{"compound": "rock-salt InSe", "space_group": "Fm-3m", "system": "+3% uniaxial strain along [001]", "method": "rev-vdW-DF2", "remark": "without LO-TO splitting", "highest zone-center phonon [cm-1]": 109, "experiment": "unstrained InSe (gamma (layered), R3m): highest zone-centre phonon 227 cm⁻¹ (Raman)"}
{"compound": "Hf3BN2", "space_group": "Immm", "method": "CHGNet 0.3.0 (machine-learned potential)", "remark": "without LO-TO splitting", "highest zone-center phonon [cm-1]": 565}
{"compound": "YHfN2", "space_group": "R-3m, No. 166", "method": "HSE06", "remark": "without LO-TO splitting", "highest zone-center phonon [cm-1]": 568}
{"compound": "YPO2S", "space_group": "P3m1", "method": "PBEsol", "remark": "without LO-TO splitting", "highest zone-center phonon [cm-1]": 715}
{"compound": "chromium tetraboride (CrB4)", "space_group": "Immm, No. 71", "system": "+0.8% axial strain in the [100] direction", "method": "MACE-MPA-0 (machine-learned potential)", "remark": "without LO-TO splitting", "highest zone-center phonon [cm-1]": 876}
{"compound": "CrB-type yttrium monosilicide", "system": "+1.5% (100) biaxial strain", "method": "MACE-MPA-0 (machine-learned potential)", "remark": "without LO-TO splitting", "highest zone-center phonon [cm-1]": 275}
{"compound": "CaHe2SnF6", "space_group": "Fm-3m, No. 225", "method": "PBEsol", "remark": "without LO-TO splitting", "highest zone-center phonon [cm-1]": 605}
{"compound": "Hf2TiN", "space_group": "Cmmm", "method": "PBEsol", "remark": "without LO-TO splitting", "highest zone-center phonon [cm-1]": 675}
{"compound": "PdRu7Si4", "space_group": "I-42m, No. 121", "system": "cell parameters taken from PdPt7Si4", "method": "PET-OMat-S (machine-learned potential)", "remark": "without LO-TO splitting", "highest zone-center phonon [cm-1]": 354}
{"compound": "TiAlH6", "space_group": "R-3, No. 148", "method": "HSE06", "remark": "doubtful: a missing or small moment may come from starting with too little spin, or none; without LO-TO splitting", "highest zone-center phonon [cm-1]": 1902}
{"compound": "CsBiSTe", "space_group": "R3m, No. 160", "method": "SevenNet-l3i5 (machine-learned potential)", "remark": "without LO-TO splitting", "highest zone-center phonon [cm-1]": 189}
{"compound": "WNi", "space_group": "P4/mmm", "method": "LDA", "remark": "without LO-TO splitting", "highest zone-center phonon [cm-1]": 233}
{"compound": "KAg2PTe4", "space_group": "I-42m, No. 121", "method": "SevenNet-l3i5 (machine-learned potential)", "remark": "without LO-TO splitting", "highest zone-center phonon [cm-1]": 294}
{"compound": "ordered ZrS0.5SeTe0.5", "space_group": "P3m1, No. 156", "system": "cell parameters taken from Sn2SSe2Te", "method": "rVV10", "remark": "without LO-TO splitting", "highest zone-center phonon [cm-1]": 268}
{"compound": "BaMnAs", "space_group": "P4/nmm, No. 129", "method": "HSEsol", "remark": "doubtful: it relaxed to a cell whose proportions differ from the given one's by over 8%; without LO-TO splitting", "highest zone-center phonon [cm-1]": 213}
{"compound": "CaMgIn", "space_group": "P4/nmm, No. 129", "method": "HSE06", "remark": "without LO-TO splitting", "highest zone-center phonon [cm-1]": 229}
{"compound": "Pt2B", "space_group": "P63/mmc", "system": "+2.25% shear strain between [0001] and [11-20]", "method": "PBEsol", "remark": "without LO-TO splitting", "highest zone-center phonon [cm-1]": 549}
{"compound": "Sc3Cu2Zn", "space_group": "P4/mmm, No. 123", "method": "r2SCAN", "remark": "without LO-TO splitting", "highest zone-center phonon [cm-1]": 239}
{"compound": "Na4BeAs2", "space_group": "R-3m, No. 166", "method": "r2SCAN", "remark": "without LO-TO splitting", "highest zone-center phonon [cm-1]": 816}
{"compound": "ordered Cd0.5Hg0.5S0.25Se0.75", "space_group": "P3m1, No. 156", "method": "PET-OMAD-S (machine-learned potential)", "remark": "without LO-TO splitting", "highest zone-center phonon [cm-1]": 251}
{"compound": "HfWGaC", "space_group": "P-3m1, No. 164", "method": "PBEsol", "remark": "without LO-TO splitting", "highest zone-center phonon [cm-1]": 633}
{"compound": "Zn3S2Te", "space_group": "I-4m2, No. 119", "method": "PBEsol", "remark": "without LO-TO splitting", "highest zone-center phonon [cm-1]": 304}
{"compound": "MgAg2SnSe4", "space_group": "I-42m, No. 121", "system": "+0.5% (100) biaxial strain", "method": "SevenNet-l3i5+D3(BJ) (machine-learned potential)", "remark": "without LO-TO splitting", "highest zone-center phonon [cm-1]": 278}
{"compound": "zircon-type LuVO4", "space_group": "I41/amd", "system": "at 6 GPa", "method": "r2SCAN", "remark": "without LO-TO splitting", "highest zone-center phonon [cm-1]": 955, "experiment": "LuVO4 (I41/amd) at ambient pressure: highest zone-centre phonon 900 cm⁻¹ (single crystal, polarized micro-Raman spectroscopy)"}